Simulation summary

Ge2SeS3 (Pc)
functional: hybrid DFT (HSE06)
calculated smallest direct band-gap energy E_g,dir: 3.35 eV

TlBO2 (R3)
functional: DFT (r2SCAN)
calculated smallest direct band-gap energy E_g,dir: 3.41 eV

BaGa2GeS6 (P1)
functional: hybrid DFT (HSE06)
calculated smallest direct band-gap energy E_g,dir: 3.92 eV
expt.: BaGa2GeS6 (alloy, R3): band gap 3.23 eV

TiPtPb (F-43m)
functional: hybrid DFT (HSE06)
calculated smallest direct band-gap energy E_g,dir: 2.00 eV

Li4BeAs2 (R3m)
functional: hybrid DFT (HSE06)
calculated smallest direct band-gap energy E_g,dir: 1.96 eV

AgBiSeBr2 (Pnma)
functional: HSE06+D3
calculated smallest direct band-gap energy E_g,dir: 2.04 eV
calculated SOC-corrected band gap: 1.40 eV
density: 7.07 g/cm³
decomposition energy ΔE_d (compound minus competing phases): 8 meV per atom

OsBi4I2 (I4/m)
functional: hybrid DFT (HSE06)
calculated smallest direct band-gap energy E_g,dir: 1.15 eV

Ba2Hg2O3I2 (P-1)
functional: hybrid DFT (HSE06)
calculated smallest direct band-gap energy E_g,dir: 3.38 eV

AgNiOsO4 (P2/m)
functional: r²SCAN+U
calculated smallest direct band-gap energy E_g,dir: 0.36 eV

TlGa4AsP4 (I-4)
functional: hybrid DFT (HSE06)
calculated smallest direct band-gap energy E_g,dir: 1.82 eV

PbBiO2Cl (I4mm)
functional: hybrid DFT (HSE06)
calculated smallest direct band-gap energy E_g,dir: 2.85 eV
expt.: PbBiO2Cl (alloy, I4/mmm): band gap 2.4 eV (absorption edge in diffuse reflectance at ambient pressure)

LiCrN2 (I-42d)
functional: hybrid DFT (HSE06)
calculated smallest direct band-gap energy E_g,dir: 0.63 eV

InCl (Fm-3m)
functional: hybrid DFT (HSE06)
calculated smallest direct band-gap energy E_g,dir: 2.01 eV

Ba3Er4O9 (R3)
functional: hybrid DFT (HSE06)
remark: 4f levels left out
calculated smallest direct band-gap energy E_g,dir: 5.17 eV

NaLiTe (Pnma)
functional: DFT (PBE)
calculated smallest direct band-gap energy E_g,dir: 2.30 eV

LiBiP2O7 (C2)
functional: DFT (r2SCAN)
calculated smallest direct band-gap energy E_g,dir: 4.12 eV

NaCl (Cmcm)
functional: hybrid DFT (HSE06)
calculated smallest direct band-gap energy E_g,dir: 6.02 eV
expt.: NaCl (NaCl type, Fm-3m): band gap 8.5 eV

CsMgSb (P4/nmm)
functional: hybrid DFT (HSE06)
calculated smallest direct band-gap energy E_g,dir: 1.42 eV

ordered K0.5Li0.5F (I-42d)
functional: r²SCAN0
calculated smallest direct band-gap energy E_g,dir: 10.08 eV
density: 2.57 g/cm³
decomposition energy ΔE_d (compound minus competing phases): 54 meV per atom

LaBr3 (P63/mmc)
functional: hybrid DFT (HSE06)
calculated smallest direct band-gap energy E_g,dir: 3.84 eV
expt.: LaBr3 (P63/m): band gap 5.9 eV

Rb5Pd2Cl9 (P2/m)
functional: r²SCAN+rVV10
calculated smallest direct band-gap energy E_g,dir: 1.88 eV

Hf3Rh3Sb2As (Imm2)
functional: hybrid DFT (HSE06)
calculated smallest direct band-gap energy E_g,dir: 1.61 eV

K2AsO2(N3) (Ama2)
functional: hybrid DFT (HSE06)
calculated smallest direct band-gap energy E_g,dir: 4.30 eV

Li3BiHgS4 (Cm)
functional: r²SCAN+rVV10
calculated smallest direct band-gap energy E_g,dir: 0.97 eV

K4ZnSb2 (R-3m)
functional: hybrid DFT (HSE06)
calculated smallest direct band-gap energy E_g,dir: 1.57 eV

LiLaO2 (P3m1)
functional: hybrid DFT (HSE06)
calculated smallest direct band-gap energy E_g,dir: 5.73 eV

BaMgF4 (P-62m)
functional: DFT (r2SCAN)
calculated smallest direct band-gap energy E_g,dir: 6.47 eV
expt.: BaMgF4 (Cmc21): optical gap 9.5 eV (absorption onset from transmission and excitation spectra)

Sr(PF6)2 (P-4m2)
functional: hybrid DFT (HSE06)
calculated smallest direct band-gap energy E_g,dir: 10.23 eV

Ni9O10 (P-1)
functional: r²SCAN+U
calculated smallest direct band-gap energy E_g,dir: 0.73 eV

Fe3O4 (P41)
functional: r²SCAN+U
calculated smallest direct band-gap energy E_g,dir: 1.11 eV

PbPtF4 (I4/mcm)
functional: hybrid DFT (HSE06)
calculated smallest direct band-gap energy E_g,dir: 3.67 eV
density: 8.15 g/cm³

CsRbTe3 (Cmc21)
functional: hybrid DFT (HSE06)
calculated smallest direct band-gap energy E_g,dir: 1.15 eV